DFT results

crystal, symmetry, functional, remark, result, experiment
monoclinic Hf3NiSi3, "C2/m, monoclinic", r²SCAN, -, density 10.13 g/cm³; energy above competing phases -5 meV/atom; cohesive energy 6.28 eV/atom; states at Fermi level 0.37 per eV per atom, -
Zr4NiCu, I422, r²SCAN, -, bulk modulus 118 GPa, -
CsAlTe2, I-42d, HSEsol, -, theoretical band gap 3.03 eV, -
monoclinic NaFe(SeO3)2, "P2_1/c, monoclinic", a test of r2SCAN's magnetic order (no splitting calculated), -, mean altermagnetic splitting in HSE06 0.000 eV, -
tetragonal KCuMnTe2, "P4/nmm, tetragonal", r²SCAN, -, volume 28.2 Å³/atom, -
orthorhombic manganese(III) oxide, "Pbcn, orthorhombic", r2SCAN+rVV10, -, volume 10.1 Å³/atom, Mn2O3 (Ia-3): volume 10.48 Å³/atom (diffraction)
rhombohedral LaBiTe3, "R3m, rhombohedral", GGA-PBE, -, formation energy -0.85 eV/atom, -
orthorhombic NaTlCl2, "Cmcm, orthorhombic", r2SCAN+rVV10, -, volume 26.2 Å³/atom, -
PrSiB3, P4/mbm, GGA-PBE, -, formation energy -0.43 eV/atom, -
spinel lithium molybdate, -, r²SCAN, -, shear modulus 40 GPa; Young's modulus 101 GPa, -
tetragonal Ba3Nb4O12, "P4/mmm, tetragonal", GGA-PBEsol, -, formation energy -2.94 eV/atom, -
orthorhombic SmAgAs2, "Pnma, orthorhombic", GGA-PBEsol, -, "energy to lift an f electron into the empty bands, in the Hubbard-I limit 6.0 eV", -
orthorhombic KIBr2, "Pnma, orthorhombic", G0W0@r2SCAN (with r2SCAN's spin-orbit coupling added), -, theoretical least direct gap by G0W0 with spin-orbit coupling 3.80 eV; theoretical excess of the least direct gap over the band gap by G0W0 with spin-orbit coupling 0.00 eV, -
tetragonal NaPbIF2, "I4mm, tetragonal", HSE06+D3, -, theoretical least direct gap 4.08 eV; density 6.22 g/cm³; energy above competing phases 25 meV/atom, -
rock-salt tin selenide, "Fm-3m, cubic", GGA-PBE, -, density 5.91 g/cm³; energy above competing phases -122 meV/atom; cohesive energy 3.33 eV/atom; states at Fermi level 0.01 per eV per atom, "SnSe (Pnma): cohesive energy 619 kJ/mol (heats of formation); SnSe (orthorhombic, Pnma): density 6.179 g/cm³ (300 K)"
orthorhombic molybdenum trioxide, "Cmcm, orthorhombic", r2SCAN+U, -, net magnetic moment 0.00 μB/atom, -
cubic barium hexafluorohafnate, "Fm-3m, cubic", PBE0, -, theoretical band gap 9.88 eV, -
orthorhombic thallium tetrathiophosphate, "Cmc2_1, orthorhombic", r2SCAN+rVV10, -, density 5.91 g/cm³; energy above competing phases 42 meV/atom; cohesive energy 3.33 eV/atom, "Tl3PS4 (K3PS4 type, Pnma): density 6.04 g/cm³ (X-ray density, X-ray diffraction)"
C8H6O4S2, P-1, the Bethe-Salpeter equation (on r2SCAN's bands), -, binding energy of the lowest singlet exciton by the Bethe-Salpeter equation 1.088 eV; height of the first bright exciton above the lowest singlet 0.000 meV; total oscillator strength of the first bright exciton 0.56 per nm³; best-polarised oscillator strength of the first bright exciton 1.7 per nm³; height of the lowest singlet exciton above the lowest triplet 605.0 meV, -
monoclinic CsTlPbO4, "P2/m, monoclinic", r2SCAN+rVV10, -, theoretical band gap 1.37 eV, -
rhombohedral Ca4MnTe5, "R-3m, rhombohedral", r²SCAN, -, volume 30.9 Å³/atom, -
Ba2Sb, I-42d, r2SCAN+rVV10, -, formation energy -1.07 eV/atom, -
tetragonal TiTa4MoSn2, "P-4m2, tetragonal", r2SCAN+rVV10, -, formation energy -0.15 eV/atom, -
monoclinic Ca3Y4Te5Br8, "C2/m, monoclinic", r2SCAN+rVV10, -, exfoliation energy 11.4 meV/Å², -
Ni3Pt5Zn2, Cmmm, r²SCAN, -, largest atomic moment 0.90 μB; magnetisation 0.29 T; size of the spin polarisation at Fermi level 55 %; lead of parallel spins over the best other order 4 meV per magnetic atom, -
tetragonal Ca2Er2Mg3, "I4/mmm, tetragonal", GGA-PBE, -, density 3.84 g/cm³; energy above competing phases 25 meV/atom; states at Fermi level 1.10 per eV per atom, -
MnIn2GaO6, R3m, r²SCAN, -, lead of parallel spins over the best other order -74 meV per magnetic atom, -
tetragonal KOH·2H2O, "P4mm, tetragonal", HSE, -, theoretical least direct gap 6.78 eV, -
rhombohedral CaNbN2, "R-3m, rhombohedral", r²SCAN, -, volume 12.1 Å³/atom, -
triclinic Li2BeSi5N8, "P1, triclinic", r²SCAN, -, volume 9.2 Å³/atom, -
monoclinic Li9BN4, "C2/m, monoclinic", r²SCAN, -, formation energy -0.60 eV/atom, -
tetragonal Li4SmTl4Pb, "P4/m, tetragonal", r²SCAN, 4f moments left out, net magnetic moment 0.00 μB/atom, -